First-principles data

NaSbTe₂(1 0 0) surface in Fd3̄m, No. 227 by r²SCAN+rVV10 → ionization potential 4.72 eV
beta′-MoO₃ by r²SCAN+U (remark: without LO-TO splitting) → highest zone-center phonon 1029 cm-1 [experimental value: MoO3 (orthorhombic alpha, Pnma): highest zone-centre phonon 994 cm⁻¹ (powder, micro-Raman)]
In₅S₇ in C2/m, No. 12 by DFT-r2SCAN → spin polarisation of the current, negative for the minority spin 0.00 %, lowest plasma frequency of any direction 0.46 eV, highest plasma frequency of any direction 3.50 eV, resistivity times mean free path 75.0 10⁻¹⁶ Ω m², resistivity times mean free path, along the best axis 31.1 10⁻¹⁶ Ω m², root-mean-square Fermi velocity 6.80 10⁵ m/s
Li2O2 in R3m by DFT-r2SCAN → magnetic moment 0.00 μB/atom
Cu₂CdP₈ in P2₁/c, No. 14 by DFT-HSE06 → theoretical band gap 1.28 eV
Pt₂OS in P4̄m2, No. 115 by DFT-r2SCAN → density 11.76 g/cm³, energy above competing phases 41 meV/atom, cohesive energy 4.82 eV/atom
4H-SnS₂, metal: Li by HSE06+D3 → reduction limit against Li 2.27 V, capacity for Li of the first step of reduction 147 mAh/g
alpha-GaTe by r²SCAN+rVV10 → volume 30.4 Å³/atom [experimental value: volume 29.94 Å³/atom (diffraction)]